Compound & Space group & Case & Theory & Remark & Result & observed \\
\hline
Sr2TiPbO6 & P4/mmm & - & SevenNet-0 (machine-learned potential) & - & G$_H$ 74.96 GPa; VRH Young's modulus 188.7 GPa; stiffness matrix element C11 249.0 GPa; stiffness matrix element C12 67.99 GPa; stiffness matrix element C13 70.29 GPa; stiffness matrix element C33 257.1 GPa & - \\
ordered Sn$_{0.25}$Ge$_{0.25}$Si$_{0.5}$O$_2$ & Immm, #71 & pressure: 9 GPa & PBEsol & - & lowest optical phonon frequency at Γ (imaginary shown as negative) 128.1 cm-1; direction-averaged optical dielectric constant 3.886; static refractive index n(0) averaged over directions 1.971 & - \\
Sc3In2N5 & R-3m & - & vdW-DF-cx & - & effective mass of electrons 0.59 m_0 & - \\
wurtzite silicon carbide & - & +0.5% biaxial strain parallel to (0001) & PBE & without LO-TO splitting & ω$_{max}$(Γ) 811 cm-1 & unstrained SiC (3-layer polytype, F-43m): highest zone-centre phonon = 795 cm⁻¹ (Raman) \\
BGaAl2Sb4 & Cm & - & PET-MAD-S 1.6 (machine-learned potential) & - & lowest optical phonon frequency at Γ (imaginary shown as negative) 55.44 cm-1 & - \\
LuSBr & Pmmn, #59 & - & rev-vdW-DF2 & - & average volume per atom 28 Å³/atom & - \\
ordered In$_{0.5}$Ga$_{0.5}$P & Pmc2$_1$, #26 & Pm site ordering, fraction of unlike pairs = 67% & PBE & - & calculated electronic band gap 0.8 eV & In0.5Ga0.5P (phase not stated): band gap = 1.86 eV (lattice-matched to GaAs; varies with ordering) \\
1T-tin diselenide & - & ε_[1$\bar{1}$00] = +1.5%, uniaxial & MACE-MPA-0+D3(BJ) (machine-learned potential) & without LO-TO splitting & ω$_{max}$(Γ) 210 cm-1 & - \\
H$_4$MnO$_2$Cl$_2$ & C2/m, #12 & - & PBE & not the ground state & maximum atom-resolved spin moment 4.832 Bohr magnetons & - \\
Au5CuSn6 & P-3m1 & +1.6% biaxial strain in the (0001) plane, other dimensions held & r2SCAN & - & average nearest-neighbour interatomic distance 2.783 Å; d$_{min}$(Au–first shell) 2.583 Å; maximum first-shell Au–neighbour separation r$_{max}$ 2.912 Å & - \\
Mg$_3$Ni$_3$As$_4$ & P$\bar{4}$3m, #215 & - & MACE-MPA-0 (machine-learned potential) & without LO-TO splitting & ω$_{max}$(Γ) 264 cm-1 & - \\
RbCd$_2$AsSe & I$\bar{4}$m2, #119 & - & MACE-MPA-0 (machine-learned potential) & - & heat of formation -0.5 eV atom⁻¹ & - \\